First-principles data

[PBE+D3] CaCd2P2 [P-3m1], at 3 GPa: calculated smallest direct gap = 1.146 eV [experimental value: CaCd2P2 (P-3m1) at ambient pressure: band gap = 1.58 eV (powder, photoluminescence)]
[PBE0] Li4AuCuSb2 [R3m], +2% biaxial strain in the (0001) plane: calculated smallest direct gap = 1.037 eV
[r2SCAN0] YAlN2 [P-6m2]: calculated smallest direct gap = 2.354 eV
[GGA-PBE] rutile hafnium oxide [P42/mnm, tetragonal], +2% biaxial strain in the (001) plane, other dimensions held: calculated smallest direct gap = 3.774 eV [experimental value: unstrained HfO2 (monoclinic, P21/c): smallest direct gap = 5.61 eV (powder, 300 K, diffuse reflectance)]